formula  symmetry  case  functional  remark  result  lab value
calcium fluoride (CaF₂)  P4₂/mnm  -  DFT (r2SCAN)  -  atomic volume 16.0 A^3/atom  CaF2 (Fm-3m): volume 13.59 Å³/atom (diffraction)
lonsdaleite silicon  -  -  SCC-DFTB (tight binding)  -  GH 61.86 GPa; Hill-averaged Young's modulus 153.3 GPa; total energy with respect to the Ia3̄ structure -192.7 meV/atom; Poisson's ratio (Hill) 0.239; HV (empirical estimate) 9.341 GPa  Si (Fd-3m): shear modulus 66.2 GPa, Young's modulus 160 GPa (298 K), Poisson's ratio 0.279; Si (diamond, Fd-3m): Knoop hardness 1150 kgf/mm² (300 K)
stage-1 rubidium graphite  -  uniaxial ε_[010] = -2.25%, ε⊥ = 0  DFT (r2SCAN)  -  E_strained − E_unstrained 13.48 meV/atom; σ (uniaxial, tension positive) -14.63 GPa  -
palladium disulfide (PdS₂)  Pa3̄  cell parameters taken from PdSe₂  rVV10  -  ⟨dNN⟩ 2.288 angstrom; mean distance d_avg of the 4 nearest atoms from the S site 2.548 angstrom  -
MgSnO₂  Pmm2  cell parameters taken from CdSnO₂  PBE+D3(BJ)  -  ⟨dNN⟩ 2.083 angstrom; mean distance d_avg of the 4 nearest atoms from the Mg site 2.030 angstrom  -
ordered Sc₀.₄Ga₀.₂Al₀.₄N  R3m  -  PET-OMAD-S (machine-learned potential)  -  C44 43.75 GPa; Poisson's ratio (Hill) 0.322; speed of sound (longitudinal, polycrystalline) 8.101 km/s; shear sound speed (polycrystalline) 4.153 km/s; Debye temperature from elastic constants 602.8 K  -
WReO6  P4/mmm  at 9 GPa  DFT-PBE  -  total density of states (TDOS) at EF 0.166 states/eV per atom  -
antiperovskite Ca₃PbO  -  -  WC  doubtful  GH 44.17 GPa; Hill-averaged Young's modulus 105.5 GPa; C11 103.0 GPa; C12 34.66 GPa; C44 52.46 GPa; Poisson's ratio (Hill) 0.194  -
cubic PTO  Pm3̄m  -  DFT-PBE  -  D_calc 8.075 g/cm^3; ⟨dNN⟩ 2.147 angstrom; lattice parameter a 3.965 angstrom; mean distance d_avg of the 6 nearest atoms from the Ti site 1.982 angstrom  a = 3.97 Å (cubic); PbTiO3 (macedonite, tetragonal, P4mm): density 7.82 g/cm³ (natural mineral)
carbon (C)  -  2D sheet, isotropic in-plane strain of -1.5%  DFT (LDA)  -  E_strained − E_unstrained 16.38 meV/atom; average in-plane stress (tensile positive) -6.972 N/m  -
AlBNSb  P6̄m2  -  r2SCAN+D3(BJ)-ATM  doubtful: it relaxed to a cell whose proportions differ from the given one's by over 8%  ΔHf 0.25 eV per atom  -
ordered HgS₀.₆₂₅Se₀.₃₇₅  P3m1  +0.8% [0001] uniaxial strain  DFT-PBEsol  -  strain averaged over the two transverse directions -0.258 %  -
Hf2Te3S3  -  sheet  DFT (LDA)  -  electronic DOS in a window of about ±0.2 eV centered on the Fermi energy 0.232 states/eV per atom  -
Mn₃AlC  Pm3̄m  -  DFT (r2SCAN)  -  electronic DOS in a window of about ±0.2 eV centered on the Fermi energy 0.548 states/eV per atom; spin polarization near the Fermi level -36.96 %; largest local spin magnetic moment μ_spin 3.232 Bohr magnetons  ordered moment 1.25 μB (perovskite type, for Mn)
MnSb₂Se₄  C2/m  FM state  DFT (r2SCAN)  doubtful: it includes the strain energy of another functional's geometry  ΔHf -0.46 eV per atom  -
Li₂Ag  P6/mmm  -  DFT-PBEsol  -  Debye temperature from elastic constants 248.7 K  -
SnSb₂O₆  R3  +1.5% [112̄0] uniaxial strain  PBE+D3(BJ)  -  E_strained − E_unstrained 0.169 meV/atom; σ (uniaxial, tension positive) 0.243 GPa  -
YAlN2  P4/mmm  -  DFT-PBE  -  bulk elastic modulus 173 GPa  -
ordered WS₁.₇₅Se₀.₂₅  P3m1  pressure: 2 GPa  PBE+D3(BJ)  -  atomic volume 17.1 A^3/atom  -
SnSi₂O₆  C2  -  DFT (r2SCAN)  -  atomic volume 14.0 A^3/atom  -
ordered CdS₀.₅Se₀.₅  R3m  -  PBEsol+U  -  orientationally averaged effective hole mass (harmonic average) 0.200 m₀  -
beta-germanium nitride  -  ε_biax = -1.5% in the (0001) plane, all other strains zero  DFT-PBE  doubtful  orientationally averaged effective hole mass (harmonic average) 1.714 m₀  -
Na2Ti3Cl8  R3m  -  DFT-PBEsol  -  atomic volume 20.9 A^3/atom  volume 22.04 Å³/atom (diffraction)
AlPN₂  P3m1  cell parameters taken from AlBN₂  PBE+D3(BJ)  -  ⟨dNN⟩ 1.750 angstrom; mean first-shell distance at the P site 1.730 angstrom  -
ordered Sn₀.₂₅Ge₀.₅Si₀.₂₅O₂  Imm2  -1.5% equibiaxial strain in (100)  DFT-PBEsol  -  lattice parameter a 6.310 angstrom; lattice constant b 6.275 angstrom; cell parameter along the c axis 5.767 angstrom; D_calc 6.109 g/cm^3; ⟨dNN⟩ 1.843 angstrom; shortest Si–neighbor distance in the first coordination shell 1.770 angstrom  -
AlTaSe₂Te₂  -  2D sheet, uniaxial strain εxx = +3%, x ∥ shortest lattice vector  DFT-PBE  doubtful  E_strained − E_unstrained -1.217 meV/atom  -
TiSiS₄  P4̄m2  -  GW (G₀W₀@PBE)  -  computed electronic band gap 2.14 eV  -
CuGaW₂O₈  P2  +1.5% equibiaxial strain in (001)  DFT-PBEsol  -  atomic volume 10.8 A^3/atom  -
InAlO₃  R3c  +1.5% equibiaxial strain in (0001)  DFT-PBE  -  effective mass of electrons 0.26 m₀  -
ordered Sn₀.₂₅Ge₀.₆₂₅Si₀.₁₂₅  R3m  -  SCAN  doubtful  electronic DOS in a window of about ±0.2 eV centered on the Fermi energy 0.040 states/eV per atom  -
boron arsenide (BAs)  P6₃/mmc  -  rev-vdW-DF2  -  atomic volume 18.2 A^3/atom  BAs (F-43m): volume 13.63 Å³/atom (diffraction)
ordered W₀.₂₅Mo₀.₇₅  P4/mmm  -0.75% equibiaxial strain in (001)  DFT-PBEsol  -  electronic DOS in a window of about ±0.2 eV centered on the Fermi energy 0.560 states/eV per atom; avg. Fermi velocity vF 5.111 10⁵ m/s; E_strained − E_unstrained 3.144 meV/atom; ⟨σ∥⟩ (tension positive) -4.278 GPa  -